Crystal & Space group & measured & Method & Mean atomic volume [Å³ per atom] \\
\hline
Cs2AgTaS4 & C2 & Cs2AgTaS4 (Fddd): volume 32.40 Å³/atom (diffraction) & r²SCAN+rVV10 & 31.5 \\